Computed values

rhombohedral aluminum carbide, under biaxial strain of +3% in the (0001) plane by PBE -> lattice constant a 3.454 Å, lattice constant c 24.91 Å, density 2.786 g/cm³, mean distance to the nearest neighbour 1.996 Å, shortest distance from C to its first shell of neighbours 1.926 Å, longest distance from C to its first shell of neighbours 2.228 Å [expt.: unstrained Al4C3 (D7_1 type, R-3m): a = 3.33, c = 24.98 Å; unstrained Al4C3 (hexagonal, R-3m): density 2.95 g/cm³ (298 K)]
Zr2FeCu3 (R-3m) by PBEsol (remark: doubtful) -> volume 14.1 Å³ per atom
Sr2HfPbO6 (P4/mmm), at 6 GPa by HSE06 -> calculated band gap 3.75 eV
Mg3O2Se (P-3m1), using the Mg3O2S cell parameters by SevenNet-0 (machine-learned potential) -> elastic constant C44 83.01 GPa, Poisson's ratio (Hill average) 0.299, longitudinal speed of sound in a polycrystal 7.564 km/s, transverse speed of sound in a polycrystal 4.052 km/s, elastic Debye temperature 585.2 K
GaB3N2P2 (Pmm2), at 2 GPa by rVV10 -> hole mass (harmonic mean over directions) 0.387 m_e
Cd2SnSiO6 (R3), under biaxial strain of -3.6% in the (10-10) plane by PBEsol -> mean in-plane stress, positive in tension -9.544 GPa
NiRu2 (I4/mmm) by MACE-MPA-0 (machine-learned potential) -> bulk modulus 251 GPa
dihafnium nitride (P42/mnm) by PBE -> density of states within about 0.2 eV of the Fermi level 0.416 states/eV per atom
PbCdSeTe (P3m1) by PBE (remark: doubtful) -> mean electronic relative permittivity 8.191, long-wavelength refractive index (mean over directions) 2.862
SnSi3C4 (P3m1), +2% biaxial strain in the (0001) plane by GFN1-xTB (tight binding) -> volume 12.1 Å³ per atom
Ge2SSe (Pmn21), under biaxial strain of -1.5% in the (010) plane by rev-vdW-DF2 -> hole mass (harmonic mean over directions) 0.249 m_e
ScInAlN3 (Imm2) by RPBE (remark: doubtful: it includes the strain energy of another functional's geometry) -> energy of formation -0.60 eV per atom
Se5S (P1), ε_[001] = -1%, uniaxial by LDA -> volume 22.5 Å³ per atom
HfTa2NbO8 (Imm2), -2% uniaxial strain along [010] by PBEsol -> density of states within about 0.4 eV of the Fermi level 0.383 states/eV per atom, energy relative to the unstrained cell 5.629 meV/atom, uniaxial stress, positive in tension -7.516 GPa
VSSe, ultrathin sheet, using the MoSSe cell parameters by PBE -> ionization potential 5.73 eV
Y2In3N5 (R-3m) by LAK -> calculated band gap 2.02 eV
NiFe (Pm-3m) by PBE -> density of states within about 0.2 eV of the Fermi level 1.603 states/eV per atom, mean Fermi velocity 2.640 10⁵ m/s, spin polarisation near the Fermi level -79.18 %, largest spin moment on one atom 2.809 μB, energy relative to the P4/mmm structure 146.9 meV/atom [expt.: Fe0.5Ni0.5 (alloy, Fm-3m): ordered moment 2.54 μB (single crystal, for Fe, 300 K, disordered, neutron scattering)]
macedonite (lead titanate), under biaxial strain of -1.2% in the (001) plane by PBEsol -> volume 12.8 Å³ per atom [expt.: unstrained PbTiO3 (P4mm): volume 12.66 Å³/atom (90 K, diffraction)]
MnNiF4 (Cmmm) by PBE+U -> volume 12.4 Å³ per atom
HfNbW2Mo2 (Imm2) by r2SCAN -> volume 17.7 Å³ per atom
Tl4Ga4S3Se5 (P3m1), +2% (0001) biaxial strain, out-of-plane dimension fixed by PBE+D3(BJ) -> mean distance to the nearest neighbour 2.578 Å, shortest distance from Se to its first shell of neighbours 2.537 Å, longest distance from Se to its first shell of neighbours 2.696 Å
InAlN2 (P3m1) by revPBE -> calculated band gap 0.92 eV [expt.: Al0.5In0.5N (alloy, wurtzite, P63mc): optical gap 2.56 eV (film, sputtered on sapphire, degenerate n-type 10^20-10^21 cm-3, Burstein-Moss shifted)]
TiMn2 (P63/mmc), +1.2% biaxial strain in the (0001) plane by MACE-MPA-0 (machine-learned potential) -> volume 12.8 Å³ per atom [expt.: unstrained TiMn2 (P63/mmc): volume 13.27 Å³/atom (diffraction)]
TiTaW2Mo4 (R-3m), +1% biaxial strain in the (0001) plane, other dimensions held by PBEsol -> density of states within about 0.2 eV of the Fermi level 0.626 states/eV per atom, energy relative to the unstrained cell 5.258 meV/atom, mean in-plane stress, positive in tension 5.559 GPa
ScIrAs (P-62m) by PBEsol -> density of states within about 0.2 eV of the Fermi level 0.574 states/eV per atom, shear modulus (Hill average) 80.50 GPa, Young's modulus (Hill average) 209.9 GPa, elastic constant C11 310.9 GPa, elastic constant C12 125.1 GPa, elastic constant C13 118.9 GPa
GaAlN2 (P3m1) by r2SCAN -> calculated smallest direct gap 3.385 eV
InGa2YN4 (P3m1) by PBE -> calculated band gap 0.84 eV
NaMgAs (P4/nmm), ε_[100] = -1%, uniaxial by HSE06 -> calculated band gap 1.77 eV
Fe4Co (Fmmm), under biaxial strain of -1% in the (001) plane by SevenNet-0 (machine-learned potential) (remark: doubtful: it relaxed to a cell whose proportions differ from the given one's by over 8%) -> energy relative to the unstrained cell 2.554 meV/atom, mean in-plane stress, positive in tension -4.128 GPa
FeVO4 (Cmcm), +2.25% shear strain between [010] and [001] by PBEsol -> calculated band gap 0.00 eV [expt.: unstrained FeVO4 (P-1): optical gap 2.1 eV]
Ta4NbCr3C4 (Pm), on the lattice of Ta4NbMo3C4 by PBEsol -> density of states within about 0.4 eV of the Fermi level 0.597 states/eV per atom
TaVN2 (P-6), +0.75% uniaxial strain along [1-100] by PBEsol -> calculated band gap 0.00 eV